With PET-OMat-S (machine-learned potential), we obtain for GeNiPtSi (space group Pmm2) a lowest optical phonon frequency at Γ (imaginary shown as negative) of 114.5 cm^-1. With PBE+D3(BJ), we obtain for selenium (space group P3121) an average volume per atom of 24.4 Å³ per atom. Experiment gives Se (P3121) a volume of 26.10 Å³/atom (diffraction). Calculations on a (100)-oriented surface of ordered Zr0.5Ti0.5Ge0.5Si1.5 (space group C2) (6.6 Å thick film) with PET-OMat-S (machine-learned potential) yield an E_surf of 1.50 J m⁻². Calculations on EuGe2-type calcium disilicide with GGA-PBEsol yield an average volume per atom of 20.9 Å³ per atom. When it is measured, the volume is 22.25 Å³/atom (diffraction).